First-principles data

Compound	Symmetry	Case	Method	Atomic volume [Å^3/atom]	lab value
RuV7	Im-3m	-	MACE-MPA-0 (machine-learned potential)	13.5	-
Pt3Nb	Pm-3m	-	DFT (PBEsol)	15.4	Pt3Nb (P21/m): volume = 15.35 Å³/atom (diffraction)
In7N3As3Sb	Imm2	-1.6% axial strain in the [001] direction	r2SCAN meta-GGA	22.8	-
Al3PBi2	P3m1	-	DFT-LDA	27.0	-
AlRu2Si2	P-3m1	-	HSE06 hybrid DFT	14.1	-
Pb3Mg2	R-3m	-	DFT-LDA	25.9	-
Pd3Si2	P-3m1	-	DFT (PBEsol)	14.8	-
r-BN	R3m	-	GFN1-xTB (tight binding)	9.2	BN (F-43m): volume = 5.91 Å³/atom (diffraction)